DFT results

1. zinc-blende CdTe (space group F-43m), (110) surface, 6.9 Å film: DFT-PBEsol ionization energy 5.25 eV; vs measured: ionisation energy 5.78 eV ((110) face)
2. GaAlO3 (space group R-3, #148), (0001) facet, 8.8 Å film: DFT-PBEsol ionization energy 6.66 eV
3. ScGaN2 (space group P3m1), (11-20) surface, 8.4 Å film: DFT-r2SCAN ionization energy 4.47 eV
4. CdZnTe2 (space group P3m1, #156), (11-20) facet, 4.5 Å film: PBE+D3(BJ) ionization energy 5.54 eV
5. tetradymite-type Sb2SeTe2 (space group R-3m), sheet, 3 layers: HSE03 ionization energy 4.80 eV
6. YScInN3 (space group I4mm, #107), (1 1 0) facet, 9.4 Å film: DFT-PBEsol ionization energy 3.74 eV
7. dialuminum trisulfide (space group R-3c, #167), (0001) facet, 8.2 Å film: DFT-r2SCAN ionization energy 7.37 eV
8. InGaPAs (space group R3m, #160), (11-20) facet, 8.3 Å film: DFT (LDA) ionization energy 5.23 eV
9. zirconium(IV) selenide, two-dimensional (2D) nanosheet: DFT-HSE06 ionization energy 6.02 eV
10. monoclinic indium(II) selenide, two-dimensional (2D) nanosheet, 3 layers: PBE+D3(BJ) ionization energy 5.46 eV
11. potassium hexafluoroarsenate(V) (space group R-3, #148), (11-20) facet, 7.4 Å film: DFT-r2SCAN ionization energy 10.13 eV
12. zinc orthosilicate (space group Pbam, #55), (0 1 0) facet, 14.0 Å film: DFT-PBEsol ionization energy 5.68 eV
13. B3 aluminum monophosphide, (1 1 0) facet, 7.7 Å film: r2SCAN+D3(BJ) ionization energy 6.06 eV
14. GaAl2P3 (space group P3m1, #156), (11-20) facet, 3.9 Å film: DFT-PBEsol ionization energy 5.88 eV
15. In2AlSb2As (space group Imm2), (100) surface, 4.4 Å film: DFT-PBE ionization energy 4.92 eV
16. MgS (space group P63mc), (10-10) surface, 3.5 Å film: HSE06@PBE ionization energy 5.45 eV
17. SiC (space group P-6m2), sheet, 3 layers: HSE06@PBE ionization energy 5.61 eV; vs measured: SiC (phase not stated): ionisation energy 6.46 eV (p-type; sum of electron affinity and band gap)
18. AsN (space group Cmc21), sheet, 2 layers: RPBE ionization energy 4.81 eV
19. c-boron nitride, (1 1 0) facet, 7.6 Å film: DFT-PBE ionization energy 6.61 eV
20. Sc4InN5 (space group C2/m), (100) surface, 13.8 Å film: HSEsol ionization energy 3.68 eV
21. GeSiO4 (space group Cmmm, #65), (0 1 0) facet, 12.3 Å film: HSE06@PBE ionization energy 9.13 eV
22. AgInTe2 (space group R3m), (11-20) surface, 4.7 Å film: DFT-PBE ionization energy 5.39 eV
23. elpasolite-type Cs2AgInF6, (1 1 0) facet, 9.6 Å film: HSE06@PBE ionization energy 7.65 eV
24. Hf2S3O (space group P2_1, #4), (0 0 1) facet, 6.6 Å film: HSE06@PBE ionization energy 6.48 eV